Computed values

| crystal | symmetry | method | remark | volume per atom [Å³/atom] | experiment |
|---|---|---|---|---|---|
| cubic ordered Nb₃Al₀.₅Ga₀.₅ | #200 | rSCAN | - | 17.2 | - |
| orthorhombic PbS₂Sn | #59 | PET-MAD-S 1.6 (machine-learned potential) | - | 25.8 | - |
| CsSnF3 | Pnma | PBEsol | doubtful: this method may have relaxed the cell to another structure than the given one | 22.0 | CsSnF3 (P21/c): volume = 22.72 Å³/atom (296 K, diffraction) |
| orthorhombic AsNbRh | #62 | BEEF-vdW | - | 15.7 | - |
| tetragonal Ag₈Cr | #139 | PBEsol | - | 16.5 | - |
| orthorhombic AuNbV | #65 | r²SCAN | - | 16.1 | - |
| orthorhombic GaIn₆Mg₂ | #71 | MACE-MPA-0 (machine-learned potential) | - | 24.7 | - |
| monoclinic As₂La₈S₃Sb₃ | #12 | LDA | - | 28.5 | - |
| trigonal InNi₂PdSb | #156 | PBEsol | - | 16.1 | - |
| hexagonal Al₃RhSc₃Si₂ | #189 | r2SCAN+rVV10 | - | 16.9 | - |
| orthorhombic Al₆CuRh₅ | #71 | r²SCAN | - | 13.2 | - |
| orthorhombic AlCoO₄ | #65 | MACE-MPA-0 (machine-learned potential) | - | 9.2 | - |
| monoclinic NiS₄Zr₂ | #8 | HSE06 | - | 19.3 | - |
| orthorhombic CoMoRhRu | #25 | HSE06 | - | 12.9 | - |
| rhombohedral Ca₃Cu₇MgZn | #166 | PET-OMAD-S (machine-learned potential) | - | 16.5 | - |
| rhombohedral Ba₂La₄O₉Sr | #146 | HSE06 | - | 19.2 | - |
| orthorhombic AsCu₂SSe₂ | #36 | r²SCAN | - | 22.0 | - |
| orthorhombic Ir₂PtRu₃Sn₃Ti₃ | #44 | PBEsol | - | 15.5 | - |
| monoclinic S₆Sr | #15 | PBEsol | - | 24.7 | - |
| cubic CsF₆KSi | #216 | LDA | - | 16.1 | - |
| orthorhombic AgBa₄CuO₈ | #65 | r²SCAN | - | 15.5 | - |
| monoclinic Ir₈Pt | #12 | PBEsol | - | 14.2 | - |
| tetragonal Ag₃AuGa₂Ti₂ | #99 | HSE06 | - | 17.1 | - |
| AgBiCs₂I₆ double perovskite | - | PBEsol | - | 42.5 | - |